Simulation summary

Q: What does SevenNet-l3i5 (machine-learned potential) give for ordered Ga0.25Sc0.75N [P-43m, no. 215]?
A: The volume is 14.0 Å³ per atom.

Task: estimate the r2SCAN result for Ag (silver) [Fm-3m, no. 225].
Answer: volume 17.3 Å³ per atom
As measured, it has a volume of 17.05 Å³/atom (293 K, diffraction).

Task: estimate the LDA result for NbW [Pm-3m, no. 221] (at 8 GPa).
Answer: volume 15.6 Å³ per atom

Task: estimate the PBE result for BiSbO4 (bismuth antimonate) [Cmmm, no. 65] (+2.4% uniaxial strain along [001]).
Answer: volume 14.9 Å³ per atom
In the lab, unstrained BiSbO4 (C2/c) shows a volume of 12.86 Å³/atom (293 K, diffraction).

Q: What does PBE+D3(BJ) give for Ga2SeS [P3m1]?
A: The volume is 23.1 Å³ per atom.

Q: What does GFN1-xTB (tight binding) give for AsIn3P2 [P3m1, no. 156] (+1% biaxial strain in the (0001) plane)?
A: The volume is 27.4 Å³ per atom.

Task: estimate the PBEsol result for ordered NiGe0.5Si0.5 [P2_1/m, no. 11] (-1.2% biaxial strain in the (001) plane).
Answer: volume 12.3 Å³ per atom

Task: estimate the PBE result for CeNiSi2 [Cmcm].
Answer: volume 17.0 Å³ per atom

Task: estimate the PBEsol result for CuNaSe [P4/nmm, no. 129] (-1.2% uniaxial strain along [110]).
Answer: volume 18.3 Å³ per atom
In experiments on unstrained CuNaSe (P4/nmm), the volume is 19.11 Å³/atom (diffraction).

Q: What does PET-OMat-S (machine-learned potential) give for beta-molybdenum disilicide (+1% biaxial strain in the (0001) plane)?
A: The volume is 13.7 Å³ per atom.
Measurements on unstrained MoSi2 (I4/mmm) find a volume of 13.42 Å³/atom (diffraction).

Task: estimate the PET-MAD-S 1.6 (machine-learned potential) result for In3Al5P8 [P3m1].
Answer: volume 22.4 Å³ per atom

Task: estimate the PBE result for Mg2CdZnTe4 [Cm].
Answer: volume 33.6 Å³ per atom

Q: What does GFN1-xTB (tight binding) give for Mo3S4Se4W [Pm, no. 6] (-1% biaxial strain in the (001) plane) (remark: doubtful: it relaxed to a cell whose proportions differ from the given one's by over 8%)?
A: The volume is 18.3 Å³ per atom.

Task: estimate the MACE-MPA-0 (machine-learned potential) result for Sc3AlO6 [R3].
Answer: volume 11.1 Å³ per atom

Task: estimate the SevenNet-0 (machine-learned potential) result for C4EuZr [C2/m, no. 12] (remark: doubtful: it relaxed to a cell whose proportions differ from the given one's by over 8%).
Answer: volume 13.7 Å³ per atom

Q: What does PET-OMat-S (machine-learned potential) give for TiMo3CN3 [P3m1]?
A: The volume is 10.2 Å³ per atom.

Q: What does PBE give for AgAlNi2 [P3m1, no. 156] (-3.6% biaxial strain in the (10-10) plane)?
A: The volume is 13.2 Å³ per atom.

Task: estimate the PBE result for GeO4W [I-4m2, no. 119].
Answer: volume 14.3 Å³ per atom

Q: What does PET-OMat-S+D3(BJ) (machine-learned potential) give for ordered MoS1.5Se0.5 [P2_1/m, no. 11] (-2.4% biaxial strain in the (001) plane)?
A: The volume is 17.4 Å³ per atom.

Task: estimate the PBE+D3(BJ) result for SSbSe [C2/m, no. 12] (at 1 GPa).
Answer: volume 23.4 Å³ per atom

Q: What does MACE-MPA-0 (machine-learned potential) give for Co3FeNi3Pt [P-4m2, no. 115]?
A: The volume is 11.8 Å³ per atom.

Task: estimate the PET-MAD-S 1.6 (machine-learned potential) result for ordered PbSe0.5Te0.5 [C2/m, no. 12] (P2/m order with 50% unlike pairs).
Answer: volume 32.4 Å³ per atom

Task: estimate the PBE+D3(BJ) result for Al4SSe2Te [P3m1, no. 156] (-1.5% biaxial strain in the (0001) plane).
Answer: volume 24.5 Å³ per atom

Q: What does r2SCAN+rVV10 give for geikielite (magnesium titanate) [R-3, no. 148]?
A: The volume is 10.2 Å³ per atom.
As measured, it has a volume of 10.25 Å³/atom (diffraction).